Computed values

WC run on wurtzite ZnTe in P63mc, #186, (10-10)-oriented surface, thickness t = 11.3 Å finished: calculated Eg = 1.56 eV [experiment: ZnTe (P63mc): band gap 2.3 eV (nanostructure, micro-photoluminescence of single nanowires at room temperature)]
PBEsol run on F5 Li1 Na4 in R-3m, #166, Hg-for-Na substitution (Hg_Na) (site 1 of 2), 1/12 substitution (remark: doubtful) finished: per-atom volume change ΔV/V0 = 3.940 %
PW91 run on 1T-CrTe2 in P-3m1, #164, ultrathin sheet, layer number N = 1 finished: average DOS within approximately ±0.2 eV of the Fermi level = 0.537 states/eV per atom, electron spin polarization in an energy window around EF = 62.38 %, max. atomic spin moment ms = 3.124 Bohr magnetons
PBE run on beta-Sn3N4, (0001)-oriented surface, thickness t = 8.6 Å finished: E_vac − E_CBM = 5.77 eV
PET-OMat-S (machine-learned potential) run on ferroelectric LiTaO3 in R3c, #161 finished: mean atomic volume = 10.8 Å³/atom [experiment: volume 10.56 Å³/atom (diffraction)]
PBEsol run on ZrTiSi2 in P21/m, (010) surface, 5.6 Å film finished: calculated Eg = 0.00 eV
PBE+D3(BJ) run on Al1 Ga3 Se2 Te2 in P3m1, #156 finished: theoretical density = 4.948 g/cm3, nearest-neighbor distance averaged over all atoms = 2.517 Å, cell parameter a = 3.922 Å, unit cell dimension c = 16.36 Å, average bond length from Ga to its 4 closest atoms = 2.562 Å, average bond length from Al to its 4 closest atoms = 2.499 Å
optB88-vdW run on Bi2 Mn1 Te4 in R-3m, #166, ultrathin sheet, layer number N = 1 (remark: doubtful: it includes the strain energy of another functional's geometry) finished: formation enthalpy = -0.11 eV/atom
r2SCAN run on Al3 As1 In1 Sb3 in R3m, #160, (11-20)-oriented surface, thickness t = 17.3 Å finished: calculated min. direct gap = 0.671 eV
PBEsol run on orthorhombic YTiO3, (100)-oriented surface, thickness t = 11.4 Å finished: magnetic moment = 0.20 μB per atom
HSE06@PBE run on zinc-blende GeC in F-43m finished: calculated Eg = 2.42 eV
LDA run on Fe3 Ni2 in P4/mmm, #123 finished: average DOS within approximately ±0.4 eV of the Fermi level = 0.783 states/eV per atom, electron spin polarization in an energy window around EF = -31.11 %, max. atomic spin moment ms = 2.663 Bohr magnetons [experiment: Fe0.6Ni0.4 (alloy, Fm-3m): ordered moment 2.44 μB (polycrystal, for Fe, 298 K, disordered, neutron scattering)]
PBE run on As5 Ga3 In2 in R3m, #160, (11-20)-oriented surface, thickness t = 6.2 Å finished: E_vac − E_CBM = 4.50 eV
PBE run on Ge2 Hf1 O8 Zr1 in I-4, #82, neutral O self-interstitial (O_i), 24-atom supercell, referenced to the pure elements finished: ΔEf = 2.30 eV
revPBE run on O4 Ti1 Zr1 in C2/m, #12, (100)-oriented surface, thickness t = 12.1 Å finished: E_vac − E_CBM = 4.25 eV
PBEsol run on δ-MoN in P63mc finished: average DOS within approximately ±0.4 eV of the Fermi level = 0.402 states/eV per atom
PBE run on L12 Ni3Pt, neutral Ni vacancy (V_Ni), in the platinum-rich limit, using a cell of 32 atoms finished: ΔEf = 1.23 eV
PET-OMat-S (machine-learned potential) run on Lu1 Ru1 S2 in R-3m, #166 finished: mean atomic volume = 16.7 Å³/atom
PBE run on Ru, (001)-oriented film, thickness ≈ 10 Å, Mo substituted for the outermost Ru finished: nearest-neighbor distance averaged over all atoms = 2.685 Å, thickness t measured between outermost atomic centres = 7.726 Å, first-neighbor distance from a substitutional site to the film's host atoms = 2.746 Å
HSE06@PBE run on Ge1 Se4 Tl2 Zn1 in I-42m, #121, (100)-oriented surface, thickness t = 11.9 Å finished: calculated min. direct gap = 1.103 eV
vdW-DF-cx run on Ni2 Pd1 in P-3m1, #164 finished: average DOS within approximately ±0.2 eV of the Fermi level = 1.775 states/eV per atom, avg. Fermi velocity vF = 2.406 10⁵ m/s, electron spin polarization in an energy window around EF = -78.14 %, max. atomic spin moment ms = 0.729 Bohr magnetons
PBE run on B2 Nb1 O8 Ta1 in I-4m2, #119, W-for-Ta substitution (W_Ta), 1/4 substitution finished: cell parameter a = 6.295 Å, unit cell dimension c = 5.500 Å, average distance from the impurity site to the 8 nearest atoms = 2.072 Å, per-atom volume change ΔV/V0 = 0.106 %
PBEsol run on Cd3 S2 Se1 in Imm2, #44 finished: formation enthalpy = -0.61 eV/atom
PET-OMat-S+D3(BJ) (machine-learned potential) run on Al2 N4 Sc1 Y1 in Pmm2, #25 finished: formation enthalpy = -1.54 eV/atom
PBEsol run on full-Heusler MnCo2Si, (110)-oriented surface, thickness t = 3.9 Å finished: magnetic moment = 1.12 μB per atom
RPBE run on SnSiO4 in C2221 (remark: doubtful: it includes the strain energy of another functional's geometry) finished: formation enthalpy = -1.79 eV/atom
PBE+D3(BJ) run on Mo3 Nb1 S8 in P-6m2, #187, neutral Mo vacancy (V_Mo) (site 1 of 2), 36-atom supercell, referenced to the pure elements finished: ΔEf = 6.90 eV
PBE run on Cd2 Pb3 Te5 in C2/m, #12, (100)-oriented surface, thickness t = 12.8 Å finished: E_vac − E_CBM = 4.13 eV
PBE run on O8 Pt3 Sr2 in R-3m, #166 finished: mean atomic volume = 14.7 Å³/atom
PBE run on Bi1 Ge1 Sb3 Te7 in P3m1, #156, neutral Ge self-interstitial (Ge_i), supercell of 36 atoms finished: calculated maximum bandgap in the neighbourhood of the Fermi energy = 0.237 eV, calculated energy gap between occupied and unoccupied states = 0.000 eV
PBE+D3(BJ) run on Zn3SSeTe in P3m1, (11-20) surface, 8.1 Å film finished: valence band maximum below the vacuum level = 5.40 eV
MACE-MPA-0 (machine-learned potential) run on Ba1 Cs4 Na7 in P-3m1, #164 finished: bulk elastic modulus = 3 GPa